[DFT-PBEsol] TlU₂Se₆ in #71, ε_biax = +3.6% in the (001) plane: lattice constant a = 4.045 Å, lattice constant b = 5.683 Å, lattice constant c = 20.67 Å, density = 8.067 g/cm³, mean distance to the nearest neighbour = 2.878 Å, shortest distance from U to its first shell of neighbours = 2.841 Å [lab value: TlU2Se6 (Immm): a = 4.039, b = 5.552, c = 21.646 Å (single crystal, 100 K, single-crystal XRD, on the paper's own axes)]
[SCAN] TiMnCl₆ in #148: net moment = 0.62 μB per atom
[DFT-r2SCAN] Cu₂AgS₂O₁₀ in #12, -3% strain along [010], no Poisson relaxation: mean distance to the nearest neighbour = 1.567 Å, shortest distance from S to its first shell of neighbours = 1.454 Å, longest distance from S to its first shell of neighbours = 1.495 Å
[DFT-PBEsol] Hf2Zr4MnSn2 in Amm2: density of states within about 0.2 eV of the Fermi level = 1.009 states/eV per atom, shear modulus (Hill average) = 50.50 GPa, Young's modulus (Hill average) = 132.4 GPa, Poisson's ratio (Hill average) = 0.311, longitudinal speed of sound in a polycrystal = 4.497 km/s, transverse speed of sound in a polycrystal = 2.356 km/s